DFT (LDA) predicts that Cu₂Sb (dicopper antimonide) (P4/nmm) has an atomic volume of 15.3 Å3/atom. When it is measured, the volume is 16.28 Å³/atom (diffraction).

DFT (LDA) gives RuFe (Cmmm) an atomic volume of 12.2 Å3/atom.

MACE-MPA-0 (machine-learned potential) predicts that Y2O3 (P6/mmm) has an atomic volume of 19.1 Å3/atom. In experiments on Y2O3 (Ia-3), the volume is 15.07 Å³/atom (298 K, diffraction).

MACE-MPA-0 (machine-learned potential) predicts that TaTi₃Si₄ (Pmmm) (+2.4% biaxial strain in the (100) plane) has an atomic volume of 15.2 Å3/atom.

DFT-PBEsol predicts that Fe₅Co₂ (C2/m) has an atomic volume of 11.0 Å3/atom.

GFN1-xTB (tight binding) gives Si2GeSn (P-4m2) an atomic volume of 24.9 Å3/atom.

DFT-PBE gives Sm3Mn4Sn4 (Immm) an atomic volume of 22.7 Å3/atom.

DFT (LDA) gives Ti2Si3C3Sn2 (R3m) an atomic volume of 14.9 Å3/atom.

rigid-ion Morse (force field) predicts that Si₃GeO₈ (R3̄) (+1.5% biaxial strain in the (0001) plane) has an atomic volume of 8.3 Å3/atom.

rev-vdW-DF2 predicts that In₃Al₃N₄Sb₂ (P3m1) has an atomic volume of 17.4 Å3/atom.

MACE-MPA-0 (machine-learned potential) gives MgZn₄O₅ (P3m1) (P3m1 order with 20% unlike pairs) an atomic volume of 12.4 Å3/atom.

PET-OMat-S (machine-learned potential) gives Fe₃Co₂Ni₃ (P4̄m2) an atomic volume of 11.2 Å3/atom.

DFT-PBE predicts that Ba2PbMoO6 (P4/mmm) has an atomic volume of 15.7 Å3/atom.

WC gives rock salt barium sulfide an atomic volume of 32.0 Å3/atom. When it is measured, the volume is 32.58 Å³/atom (diffraction).

PET-OMAD-S (machine-learned potential) gives Y₂Re₄SiGeC₂ (Amm2) (at 12 GPa) an atomic volume of 14.7 Å3/atom.

MACE-MPA-0 (machine-learned potential) gives Hf₂TaC₃ (C2/m) (C2/m order with 50% unlike pairs) an atomic volume of 12.0 Å3/atom.

GFN1-xTB (tight binding) gives In₆As₅N (P31m) (-2.4% biaxial strain in the (0001) plane) an atomic volume of 24.8 Å3/atom.

PBE+D3 predicts that BaFI (F4̄3m) has an atomic volume of 36.6 Å3/atom. In experiments on BaFI (P4/nmm), the volume is 28.74 Å³/atom (diffraction).

DFT-r2SCAN predicts that PtCuAl₄ (Cmmm) has an atomic volume of 16.7 Å3/atom.

CHGNet 0.3.0 (machine-learned potential) gives TaCrC2 (P-6m2) an atomic volume of 11.5 Å3/atom.

rev-vdW-DF2 gives Mo2STe3 (P3m1) (-1% biaxial strain in the (0001) plane) an atomic volume of 22.9 Å3/atom.

DFT-PBE predicts that SrCaTiSnO6 (I-4) (-1% biaxial strain in the (100) plane) has an atomic volume of 12.4 Å3/atom.

SevenNet-l3i5 (machine-learned potential) predicts that Ge₂Sb₂Se₂Te₃ (Cm) (+0.75% biaxial strain in the (100) plane) has an atomic volume of 30.3 Å3/atom.

PET-OMAD-S+D3(BJ) (machine-learned potential) predicts that KY₂CuS₄ (Cmcm) (+1% biaxial strain in the (001) plane) has an atomic volume of 21.3 Å3/atom. In experiments on unstrained KY2CuS4 (Cmcm), the volume is 22.50 Å³/atom (diffraction).

DFT (LDA) gives NiBe (nickel beryllide) (Pm3̄m) an atomic volume of 8.3 Å3/atom.

DFT-r2SCAN gives ZrNbN₂ (P6̄m2) (+4.5% uniaxial strain along [11-20]) an atomic volume of 11.6 Å3/atom.

GFN1-xTB (tight binding) predicts that SiGe (P63/mmc) has an atomic volume of 18.6 Å3/atom.

AM05 predicts that B₄NP₂As (Amm2) has an atomic volume of 10.6 Å3/atom.

SevenNet-0+D3(BJ) (machine-learned potential) gives HfZr₂TiS₈ (I4̄2m) an atomic volume of 19.6 Å3/atom.

PET-OMat-S+D3(BJ) (machine-learned potential) predicts that W₂Se₃S (Cm) has an atomic volume of 19.4 Å3/atom.

GFN1-xTB (tight binding) predicts that GeSi₃ (P3m1) (+1.6% uniaxial strain along [0001]) has an atomic volume of 22.8 Å3/atom.

rev-vdW-DF2 predicts that SnZrSe₄ (P3̄m1) has an atomic volume of 25.8 Å3/atom.